crystal & space group & system & method & remark & ω_max(Γ) [cm⁻¹] & measured \\
\hline
scandium gallium nitride Sc₃GaN & Pm3̄m & - & SevenNet-0 (machine-learned potential) & without LO-TO splitting & 314 & - \\
CaIn3 & Fm-3m & - & DFT (LDA) & without LO-TO splitting & 164 & - \\
GeO₄Zn₂ & I4̄2m & lattice parameters set to Zn₂SiO₄ values & DFT (r2SCAN) & without LO-TO splitting & 778 & unstrained GeO4Zn2 (R-3): highest zone-centre phonon 802 cm⁻¹ (micro-Raman) \\
iron silicide FeSi₂ & Fm3̄m & under biaxial strain of -0.5% in the (111) plane & DFT (r2SCAN) & without LO-TO splitting & 329 & - \\